Computed values

compound, symmetry, case, functional, remark, result, measured
RbIrSbO6, P312, -, OFR2, -, theoretical energy gap 0.0 eV, -
orthorhombic InAuNi, Imma, "+1.6% uniaxial deformation along [010], cell otherwise fixed", DFT (PBEsol), -, average DOS within approximately ±0.2 eV of the Fermi level 0.455 states/eV per atom; E_strained − E_unstrained 1.694 meV per atom; uniaxial stress (tension positive) 2.106 GPa, -
FePtF6, R-3, -, SCAN, doubtful: it includes the strain energy of another functional's geometry, formation enthalpy -2.0 eV/atom, -
SrTa7O9, P4/mmm, -, DFT (PBEsol), -, frequency of the lowest Γ-point optical mode (negative values denote imaginary frequencies) 36.32 cm-1, -
hexagonal Ge₃SiC₄, P6̄m2, "+2% uniaxial deformation along [112̄0], cell otherwise fixed", rev-vdW-DF2, -, m_h* (harmonic average over directions) 0.590 m0; E_strained − E_unstrained 8.292 meV per atom; uniaxial stress (tension positive) 8.653 GPa, -
CaSiCl6, R-3, -, DFT (r2SCAN), -, electron band mass 1.79 m0, -
trigonal HgZnSSe, P3m1, -3% (101̄0) biaxial strain, hybrid DFT (HSE06), -, electron band mass 0.11 m0, -
Na3Cu3As2Se2S6, P1, -, DFT (PBEsol), doubtful, m_h* (harmonic average over directions) 0.693 m0, -
hexagonal niobium(IV) telluride, P6₃/mmc, +2% (0001) biaxial strain, r2SCAN+D3(BJ), -, V/N 27 Å^3/atom, unstrained NbTe2 (C2/m): volume 26.20 Å³/atom (diffraction)
SrCoCuZn, R3m, -, vdW-DF-cx, doubtful: it includes the strain energy of another functional's geometry, formation enthalpy 0.1 eV/atom, -
cubic GaBa₂SbO₆, Fm3̄m, -, DD-RSH-CAM, -, "theoretical direct gap E_g,dir 3.074 eV", -
hafnium lead carbide MAX phase, -, -, OFR2, -, theoretical energy gap 0.0 eV, -